B2CHoRh2 [I4/mmm]
functional: HSE06
remark: not the ground state
magnetic moment: 0.67 Bohr magnetons per atom

CaCo2PSi [I4mm], Ru_Co center, 1 out of 10
functional: r2SCAN+rVV10
ΔE_sub: -0.42 eV

ordered In0.5Al0.5I2 [P2_1/m], Vac_I^{0} center (site 1 of 6), supercell size: 24 atoms
functional: LDA
remark: doubtful
calculated largest gap near E_F: 1.067 eV

AlMg2S8Ti3 [R-3m], Mg_Ti^{0} center, supercell size: 28 atoms
functional: r2SCAN
average DOS within approximately ±0.4 eV of the Fermi level: 0.316 states/eV per atom
spin polarisation near the Fermi level: 91.37 %
net spin magnetization integrated over the cell: 4 Bohr magnetons
largest atomic spin magnetic moment: 0.739 Bohr magnetons

PdSi2Ti2 [P4/mbm], Si_Pd^{0} center, supercell size: 30 atoms
functional: r2SCAN
average DOS within approximately ±0.4 eV of the Fermi level: 0.573 states/eV per atom

BaGe3Pd(100) surface [I4mm], 4.5 Å thick film
functional: PBEsol
surface energy per unit area: 0.84 J/m²

marcasite FeS2 [Pnnm], (100) surface, 6.6 Å film
functional: rSCAN
remark: doubtful
electron work function: 4.89 eV

Ag2GaInTe4(100) surface [I-42m], 12.5 Å thick film
functional: HSE06
calculated electronic band gap: 1.25 eV
measured: AgGa0.5In0.5Te2 (alloy, I-42d): band gap = 1.16 eV (film, 295 K, optical absorption edge)

antipolar orthorhombic hafnium oxide(010) surface, 5.0 Å thick film
functional: HSE06
surface energy per unit area: 1.77 J/m²

C4Hf8N3 [C2/m], N_C^{0} center (site 2 of 3), supercell size: 30 atoms
functional: HISS
average DOS within approximately ±0.4 eV of the Fermi level: 0.167 states/eV per atom

Cd5STe4 [I-4m2], (100) surface, 9.0 Å film
functional: r2SCAN
CBM depth below vacuum: 3.91 eV

Hf2Te [C2/m]
functional: rev-vdW-DF2
average DOS within approximately ±0.4 eV of the Fermi level: 0.704 states/eV per atom

ordered Mn8Si0.5Ge0.5 [C2/m]
functional: PBEsol
bulk elastic modulus: 281 GPa

ScIrAu2 [P4/mmm], neutral Au-on-Ir antisite, 32-atom cell, from the pure elements
functional: r2SCAN
formation energy: 0.45 eV

O12ReU3 [Im-3m]
functional: GAM
remark: doubtful
average DOS within approximately ±0.4 eV of the Fermi level: 0.452 states/eV per atom
spin polarisation near the Fermi level: 72.11 %

monoclinic gallium oxide, Ni_Ga center (6-fold site), 25% Ni doping
functional: LDA
net spin magnetization integrated over the cell: 1 Bohr magnetons
largest atomic spin magnetic moment: 0.728 Bohr magnetons